Simulation summary

r²SCAN+U predicts that CeRbFr2Cl6 in Fm-3m, No. 225 has a volume of 40.0 A^3/atom.
r²SCAN predicts that FeCrB in P-62m, No. 189 has a volume of 9.1 A^3/atom.
r²SCAN predicts that AlCo4 in I4/m, No. 87 has a volume of 11.3 A^3/atom.
r²SCAN+rVV10 gives Pb2CaO2Br2 in C2/m, No. 12 a volume of 23.8 A^3/atom.
r²SCAN predicts that RuV in Pmma, No. 51 has a volume of 13.4 A^3/atom. When RuV (Pm-3m) is measured, the volume is 13.37 Å³/atom (diffraction).
r²SCAN gives Nb4W5Mo in P4/mmm a volume of 16.6 A^3/atom.
r²SCAN+U+rVV10 gives CoH10As4O16 in P-1, No. 2 a volume of 10.2 A^3/atom.
r²SCAN+rVV10 gives La3NSe2 in C2/c, No. 15 a volume of 24.7 A^3/atom.
r²SCAN+rVV10 predicts that Pu2RbCl5 in I4/mcm, No. 140 has a volume of 26.4 A^3/atom.
r²SCAN+U gives FePbTlF6 in P3, No. 143 a volume of 15.8 A^3/atom.
r²SCAN predicts that Co5Nb3 in Cmmm, No. 65 has a volume of 13.5 A^3/atom.
r²SCAN predicts that Mg6Ga10Al in P-31m has a volume of 18.8 A^3/atom.